SnSSe, ultrathin sheet; PBE; mean in-plane Young's modulus of the sheet: 60.18 N/m
BaSrHf2O6 (I-42m), -2% biaxial strain in the (110) plane; PBEsol0; calculated band gap: 6.03 eV
scandium nitride (ScN) (Fm-3m), on the lattice of InN; MACE-MPA-0 (machine-learned potential) (remark: without LO-TO splitting); highest zone-center phonon: 180 cm-1 [experimental value: ScN (Fm-3m): highest zone-centre phonon 340.7 cm⁻¹ (film, spectroscopic ellipsometry)]
Cu₅Pd₅EuK (Cmm2); revPBE+U (remark: doubtful); density of states within about 0.4 eV of the Fermi level: 0.427 states/eV per atom; spin polarisation near the Fermi level: 3.57 %
anatase titanium dioxide; HSE06; calculated smallest direct gap: 3.995 eV [experimental value: smallest direct gap 3.5 eV (anatase)]
K2Pb2CS (P3m1); SevenNet-l3i5 (machine-learned potential); shear modulus (Hill average): 10.35 GPa; Young's modulus (Hill average): 25.99 GPa; elastic constant C11: 36.19 GPa; elastic constant C12: 9.45 GPa; elastic constant C13: 6.75 GPa; elastic constant C33: 40.96 GPa
MgIr2O4 (Fd-3m); mBJ; electron effective mass: 0.75 m_e
niobium pentoxide (Nb₂O₅) (Cmmm), -1.2% uniaxial strain along [100]; WC; calculated smallest direct gap: 2.137 eV [experimental value: unstrained Nb2O5 (orthorhombic, Pbam): band gap 3.5 eV]